r2SCAN meta-GGA gives BaMnS₂O₈ (space group P321) a highest spin moment of any atom of 4.444 μ_B.

DFT-LDA predicts that CsCaMnCl₆(1 0 0) surface (space group C2) (13.8 Å slab) has a highest spin moment of any atom of 3.712 μ_B.

HSE03 gives double perovskite Ba₂CoWO₆ a highest spin moment of any atom of 2.718 μ_B. As measured, it has an ordered moment of 2 μB (cubic double perovskite, rock-salt ordered, powder, for Co, 2 K, neutron diffraction).

vdW-DF2 gives CaV₃O₈(1 1 0) surface (space group C2/m) (4.7 Å slab) a highest spin moment of any atom of 0.872 μ_B.

LDA (VWN) gives rhombohedral neodymium oxyfluoride(0001) surface (space group R-3m) (6.5 Å slab) a highest spin moment of any atom of 3.010 μ_B.

HSE12 predicts that a (100)-oriented film of Rb₂NaMnF₆ (around 12 angstroms thick, outermost fluorine swapped out for bromine) has a highest spin moment of any atom of 4.080 μ_B.

HISS gives Sr₂GdO₄(1 0 0) surface (space group Pbam) (12.2 Å slab) a highest spin moment of any atom of 6.836 μ_B.

r2SCAN meta-GGA gives Nd₂Pt₂O₇ (space group Fd-3m) a highest spin moment of any atom of 2.678 μ_B.